Relaxed structures from a DFT study of interstitial Mn in GeAsSe (Pnna)

They can include metastable forms and reference structures, such as a clean host or a free molecule. Learned potentials proposed many of the starting structures, and made any amorphous part.

A periodic cell (As16Ge16MnSe16, charge -3, net moment 4 μB), relaxed in DD-RSH-CAM:
49
Lattice="10.1717 0 0 0 10.1885 0 0 0 11.9088" pbc="T T T"
Se 6.843 2.379 0.731
Mn 4.756 0.959 0.959
As 4.526 4.348 1.089
As 8.212 5.853 1.462
As 2.807 6.109 1.452
Se 0.214 8.724 1.455
Se 5.56 8.735 1.519
Se 2.221 1.505 1.602
As 9.803 4.019 1.593
Ge 8.4 2.128 2.7
Ge 6.301 4.931 2.728
Ge 4.008 7.6 2.966
Ge 1.321 5.003 3.084
Ge 9.083 7.547 3.059
Ge 1.231 10.108 3.091
Ge 6.495 0.17 3.226
Ge 3.911 2.576 3.215
Se 7.105 3.383 4.341
Se 5.467 6.432 4.405
As 9.695 0.776 4.65
Se 0.408 6.564 4.603
As 2.907 9.079 4.569
Se 2.291 3.593 4.697
As 8.067 9.088 4.696
As 4.579 0.653 4.809
Se 8.142 6.963 7.19
Se 9.74 3.585 7.277
As 5.587 9.418 7.287
As 2.032 0.909 7.384
Se 4.9 3.712 7.393
Se 3.078 6.665 7.449
As 7.298 0.983 7.481
As 0.403 9.24 7.458
Ge 8.826 5.279 8.697
Ge 3.819 0.022 8.819
Ge 0.979 2.567 8.88
Ge 6.416 7.588 8.895
Ge 6.277 2.628 8.989
Ge 3.893 5.092 9.045
Ge 1.561 7.673 8.981
Ge 8.888 10.124 9.061
Se 4.465 1.75 10.34
As 0.389 6.017 10.337
As 2.028 4.205 10.398
Se 9.831 1.522 10.542
As 7.379 4.251 10.487
Se 3.093 8.701 10.508
Se 7.93 8.622 10.56
As 5.508 5.802 10.798

A periodic cell (As16Ge16MnSe16, charge -4, net moment 5 μB), relaxed in DD-RSH-CAM:
49
Lattice="10.1717 0 0 0 10.1885 0 0 0 11.9088" pbc="T T T"
Se 6.708 2.269 0.729
Mn 4.625 0.759 0.829
As 4.552 4.327 1.081
As 9.751 4.219 1.344
As 8.117 6.012 1.42
As 2.825 6.111 1.456
Se 5.59 8.661 1.534
Se 0.196 8.786 1.553
Se 2.21 1.482 1.675
Ge 8.58 2.113 2.427
Ge 6.337 4.92 2.722
Ge 1.25 4.989 2.985
Ge 4.023 7.569 2.988
Ge 9.042 7.57 3.103
Ge 6.557 0.206 3.155
Ge 3.844 2.615 3.241
Ge 1.19 10.117 3.249
Se 7.302 3.327 4.179
Se 5.442 6.346 4.427
Se 2.074 3.523 4.65
Se 0.383 6.512 4.569
As 2.972 9.082 4.597
As 4.612 0.698 4.721
As 7.949 9.022 4.748
As 9.641 0.666 4.883
Se 8.254 6.984 7.16
As 0.441 9.339 7.262
As 5.609 9.417 7.327
As 2.098 0.969 7.376
Se 9.701 3.61 7.374
Se 4.976 3.809 7.433
As 7.273 1.027 7.494
Se 3.066 6.716 7.541
Ge 8.841 5.342 8.819
Ge 6.46 7.537 8.826
Ge 3.814 10.171 8.833
Ge 0.999 2.571 8.894
Ge 6.279 2.651 9.032
Ge 1.472 7.755 9.038
Ge 8.934 10.123 8.954
Ge 3.898 5.127 9.1
Se 4.398 1.778 10.298
As 2.051 4.183 10.424
Se 9.899 1.429 10.528
As 0.441 6.007 10.457
Se 7.975 8.62 10.465
As 7.374 4.226 10.581
Se 3.141 8.704 10.573
As 5.499 5.769 10.905

A periodic cell (As16Ge16MnSe16, charge -5, net moment 4 μB), relaxed in DD-RSH-CAM with forces of up to 0.11 eV/Å left:
49
Lattice="10.1717 0 0 0 10.1885 0 0 0 11.9088" pbc="T T T"
As 4.398 4.85 0.715
Mn 2.068 3.742 0.902
As 2.565 6.506 0.899
Se 2.813 1.4 1.325
Se 5.511 8.657 1.272
Se 0.139 8.849 1.401
As 8.166 5.72 1.543
Se 7.281 1.59 1.719
As 9.782 4.004 1.99
Ge 3.838 7.634 2.646
Ge 6.083 4.535 2.773
Ge 1.181 0.215 2.958
Ge 9.147 7.481 2.959
Ge 6.254 10.088 2.994
Ge 3.774 2.709 3.277
Ge 1.6 4.845 3.362
Ge 8.629 2.445 3.511
Se 5.037 6.296 4.18
As 2.855 9.126 4.342
As 7.861 8.985 4.467
As 4.575 0.691 4.561
Se 0.525 6.664 4.559
As 9.551 0.53 4.764
Se 1.847 2.919 4.902
Se 7.341 3.727 4.957
Se 8.168 6.886 7.1
Se 9.7 3.548 7.243
Se 4.737 3.684 7.304
As 5.584 9.522 7.344
As 2.248 0.986 7.409
As 7.315 1.042 7.431
Se 2.98 6.734 7.401
As 0.54 9.365 7.478
Ge 8.845 5.266 8.653
Ge 6.48 7.64 8.712
Ge 1.028 2.605 8.804
Ge 6.197 2.66 8.889
Ge 3.916 5.191 8.932
Ge 8.938 0.042 9.003
Ge 3.888 0.008 9.053
Ge 1.598 7.769 9.05
As 1.995 4.323 10.238
As 7.299 4.295 10.324
As 0.314 6.089 10.318
Se 8.02 8.601 10.394
Se 9.931 1.567 10.529
Se 4.78 1.697 10.502
As 5.493 5.936 10.696
Se 3.13 8.503 10.725

A periodic cell (As16Ge16MnSe16, charge -2, net moment 5 μB), relaxed in DD-RSH-CAM:
49
Lattice="10.1717 0 0 0 10.1885 0 0 0 11.9088" pbc="T T T"
Mn 4.583 0.5 0.637
Se 6.7 2.099 0.721
As 9.704 4.244 1.362
As 4.54 4.183 1.518
As 8.021 5.968 1.519
Se 2.144 1.389 1.559
As 2.886 5.996 1.641
Se 5.633 8.529 1.573
Se 0.269 8.61 1.616
Ge 8.584 2.086 2.37
Ge 6.699 0.118 3.02
Ge 6.38 4.892 3.01
Ge 3.626 2.515 3.11
Ge 1.143 4.994 3.068
Ge 4.069 7.544 3.122
Ge 9.009 7.518 3.179
Ge 1.19 10.061 3.236
Se 7.394 3.198 4.269
As 4.767 0.829 4.513
Se 2.088 3.456 4.625
Se 5.501 6.411 4.626
As 3.074 9.234 4.591
Se 0.297 6.467 4.704
As 7.922 9.001 4.802
As 9.629 0.631 4.871
As 0.42 9.498 7.117
Se 9.789 3.615 7.336
Se 4.861 3.764 7.263
Se 8.166 6.789 7.306
As 2.17 1.004 7.357
Se 2.857 6.892 7.436
As 5.565 9.37 7.428
As 7.204 1.033 7.487
Ge 3.821 5.253 8.795
Ge 8.99 0.087 8.889
Ge 1.109 2.625 8.882
Ge 6.167 2.719 8.935
Ge 8.954 5.203 8.909
Ge 6.676 7.72 8.9
Ge 3.759 10.152 8.909
Ge 1.334 7.873 9.093
Se 4.353 1.827 10.267
As 2.191 4.263 10.373
As 5.531 6.108 10.362
Se 9.896 1.573 10.489
As 7.219 4.31 10.501
As 0.486 5.985 10.522
Se 8.121 8.743 10.479
Se 3.179 8.696 10.659

A periodic cell (As16Ge16MnSe16, net moment 3 μB), relaxed in DD-RSH-CAM:
49
Lattice="10.1717 0 0 0 10.1885 0 0 0 11.9088" pbc="T T T"
Mn 4.668 0.924 0.897
Se 5.234 8.611 1.148
Se 2.152 1.673 1.307
Se 0.42 8.622 1.427
Se 7.299 1.225 1.466
As 4.695 4.369 1.457
As 2.857 5.953 1.469
As 9.707 4.191 1.588
As 8.142 6.061 1.598
Ge 1.304 0.087 2.852
Ge 3.865 7.675 2.88
Ge 3.876 2.52 2.997
Ge 8.544 2.553 3.017
Ge 6.342 5.222 3.047
Ge 1.314 4.974 3.13
Ge 9.275 7.635 3.149
Ge 6.475 9.771 3.116
As 9.857 1.029 4.447
As 2.894 9.294 4.439
Se 5.422 6.843 4.49
As 4.753 0.706 4.615
Se 2.367 3.444 4.584
Se 7.088 3.57 4.571
Se 0.5 6.521 4.696
As 8.344 9.323 4.719
Se 4.769 3.589 7.246
Se 9.729 3.519 7.274
Se 2.927 6.698 7.294
Se 7.929 6.688 7.299
As 2.042 0.881 7.438
As 5.508 9.336 7.426
As 7.246 0.894 7.495
As 0.343 9.271 7.47
Ge 3.809 5.106 8.784
Ge 8.862 5.121 8.777
Ge 0.976 2.549 8.914
Ge 6.192 2.629 8.874
Ge 1.489 7.659 8.932
Ge 6.525 7.663 8.97
Ge 3.752 10.163 8.954
Ge 8.879 10.166 9.105
Se 4.462 1.789 10.35
As 2.074 4.239 10.33
As 7.2 4.258 10.407
As 0.372 5.991 10.35
As 5.449 5.965 10.415
Se 9.773 1.579 10.586
Se 2.971 8.621 10.553
Se 7.995 8.594 10.612
